{"formula": "Ag₅Al₇", "sg": "Amm2", "xc": "PBEsol", "volume [Å³/atom]": 16.3}
{"formula": "6H hexagonal perovskite Ba₃SrTa₂O₉", "case": "(0001)-plane biaxial strain: +2.4%", "expt.": "unstrained Ba3SrTa2O9 (P63/m): volume 16.35 Å³/atom (diffraction)", "xc": "HSE06", "volume [Å³/atom]": 16.9}
{"formula": "Sc₃UCo₆Ge₂", "sg": "P3m1", "case": "(0001)-plane biaxial strain: +3%", "xc": "PET-OMat-S (machine-learned potential)", "volume [Å³/atom]": 14.9}
{"formula": "SrCd₆ZnAg₃", "sg": "Amm2", "case": "at p = 2 GPa", "xc": "PBEsol", "volume [Å³/atom]": 20.7}